Calculations on fluorite-type PtAl2 [Fm-3m] (-2.4% uniaxial strain along [111]) with rev-vdW-DF2 yield a volume of 17.3 Å³/atom. In the lab, unstrained PtAl2 (Fm-3m) shows a volume of 17.20 Å³/atom (diffraction).
With PBEsol+DMFT, we obtain for VMo2C [P63/mmc] a largest lasting moment of a d shell in the paramagnet of 0.611 μB, a largest instantaneous moment of a d shell of 2.018 μB and a mass enhancement of the quasiparticles of 1.420.
Calculations on Ni2TiHfGe4 [P4mm] (under 10 GPa) with r²SCAN yield a lattice constant a of 3.668 Å, a lattice constant c of 8.435 Å, a density of 9.282 g/cm³, a mean distance to the nearest neighbour of 2.491 Å and a mean distance from the Hf site to its 12 nearest neighbours of 2.801 Å.
With r²SCAN, we obtain for Mg3CuAl3Si2 [P-62m] a formation energy of -0.14 eV/atom.
Calculations on CaBaH2N2 [I41md] with GGA-PBEsol yield a mean electronic relative permittivity of 5.026 and a long-wavelength refractive index (mean over directions) of 2.242.
Calculations on Sc6Ir3Ni2Pd [Cmmm] with PET-OMat-S (machine-learned potential) yield a formation energy of -0.83 eV/atom.
Calculations on FeCr3W2 [Amm2] with PBEsol+SOC yield a calculated band gap of 0.00 eV.
Calculations on GaNb2Ta [P4/mmm] with HSE yield a bulk modulus of 186 GPa.
With HSE, we obtain for ScAl2N3 [Imm2] a calculated smallest direct gap of 3.762 eV.
With GGA-PBEsol, we obtain for Al3InAg [I4mm] a highest zone-centre vibration of the computed cell of 368.7 cm⁻¹.
With PBEsol+D3(BJ), we obtain for CdMgSTe [P3m1] (under uniaxial strain of -0.5% in the [0001] direction) a lowest optical phonon at the zone centre (negative if imaginary) of 36.55 cm⁻¹.
With HSE, we obtain for lanthanum disulfide [C2/m] a calculated smallest direct gap of 3.430 eV.